DFT results

PBE+U predicts that Cs6FeNiO5 (Cm) has a maximum site-projected spin moment of 3.650 μ_B.
r²SCAN gives KCo4SbO7 (Cmc2_1) a maximum site-projected spin moment of 2.580 μ_B.
GGA-PBE predicts that Cr4MnB2As (I4/mcm) has a maximum site-projected spin moment of 1.770 μ_B.
GGA-PBEsol gives CeZn5 (P6/mmm) ((11-20)-plane biaxial strain: +1.2%) a maximum site-projected spin moment of 0.488 μ_B, a ΔE vs. the undeformed cell of 1.797 meV/atom and an average in-plane stress (tensile positive) of 1.718 GPa.
r²SCAN gives BaB2MnO6 (R-3c) a maximum site-projected spin moment of 2.930 μ_B.
DFT-LDA gives ScNiBi (F-43m) (lattice parameters set to ScNiSb values) a maximum site-projected spin moment of 0.000 μ_B, a Hill-averaged shear modulus G_H of 71.79 GPa, a polycrystalline Young's modulus (Hill) of 185.1 GPa, a second-order elastic constant C11 of 260.7 GPa and a second-order elastic constant C12 of 88.94 GPa.
HSE gives V2STe2 (P3m1) a maximum site-projected spin moment of 1.855 μ_B.
PBE+U predicts that Mn2Cu3NiO6 (C2/m) has a maximum site-projected spin moment of 3.830 μ_B.
PBE+U gives CoCrSbO6 (P42nm) a maximum site-projected spin moment of 3.100 μ_B.
r²SCAN gives Rb2KNi3F9 (P4/mmm) a maximum site-projected spin moment of 1.790 μ_B.
GGA-PBE gives Ti10CrSb5 (I422) a maximum site-projected spin moment of 0.000 μ_B.
GGA-PBEsol gives CrTaO4 (I41md) (spins ferromagnetic) a maximum site-projected spin moment of 2.740 μ_B.
HSE predicts that Ba2TiFeO6 (P4/mmm) (lattice parameters set to Sr2TiFeO6 values) has a maximum site-projected spin moment of 3.377 μ_B.
HSE gives Pb2HfRuO6 (P4/mmm) (at 3 GPa) (remark: doubtful: the cells may be in different spin or electronic states, so their differences needn't come from the stated change) a maximum site-projected spin moment of 1.231 μ_B.
GGA-PBE gives Na4RuIrO6 (C2) a maximum site-projected spin moment of 1.509 μ_B.
GGA-PBE predicts that Rh3Co2B2C2 (P6_3/mmc) has a maximum site-projected spin moment of 0.000 μ_B.
PBE+U gives CuCoNiO4 (Pnma) a maximum site-projected spin moment of 2.790 μ_B.
DFT-LDA gives CaCuV4O12 (P-1) a maximum site-projected spin moment of 0.000 μ_B.
r²SCAN predicts that CuMnO2 (P-1) (lattice parameters set to NaMnO2 values) (remark: doubtful: the cells may differ in a second way, such as a distortion that only some of them made, so their differences needn't come from the stated change) has a maximum site-projected spin moment of 4.046 μ_B. In experiments on unstrained CuMnO2 (triclinic low-temperature crednerite (C-1 setting), P-1), the ordered moment is 3.03 μB (for Mn, 4 K, neutron powder diffraction).
PBE+U predicts that Eu6Ru12PdZn4 (Im-3m) has a maximum site-projected spin moment of 6.660 μ_B.
HSE predicts that a 2D slab of MnCuSSe (remark: not the ground state) has a maximum site-projected spin moment of 4.121 μ_B.
PBE+D3(BJ) gives Ta3VS7Se (P3m1) a maximum site-projected spin moment of 0.612 μ_B.
r²SCAN gives SrNi2Al2O6 (I4/mcm) a maximum site-projected spin moment of 1.670 μ_B.
GGA-PBE predicts that Y6Ni16Si7 (Fm-3m) has a maximum site-projected spin moment of 0.000 μ_B.